Calculated properties

CuPt-ordered GaAs0.5Sb0.5
functional: PET-OMat-S (machine-learned potential)
average volume per atom: 26.9 Å³/atom

Ag2Pd2Ni [P2/m]
functional: r2SCAN
remark: doubtful
average volume per atom: 15.1 Å³/atom

HfTaIn4 [P4/mmm], (001) in-plane biaxial strain of -1%
functional: r²SCAN-L
average volume per atom: 22.3 Å³/atom

gamma-cesium lead iodide, under uniaxial strain of -0.8% in the [100] direction
functional: CHGNet 0.3.0+D3(BJ) (machine-learned potential)
average volume per atom: 44.1 Å³/atom
experiment: unstrained CsPbI3 (Pnma): volume 44.39 Å³/atom (293 K, diffraction)

carbon [Fd-3m], (110) in-plane biaxial strain of -1.5%
functional: r2SCAN
average volume per atom: 5.5 Å³/atom
experiment: unstrained C (Fd-3m): volume 5.67 Å³/atom (293 K, diffraction)

CsI2 [C2/m]
functional: r2SCAN
average volume per atom: 55.7 Å³/atom

SnSTe [P2_1/c]
functional: r²SCAN+rVV10
average volume per atom: 33.1 Å³/atom

Mg2SeTe [P4/mmm]
functional: HSE06
average volume per atom: 23.3 Å³/atom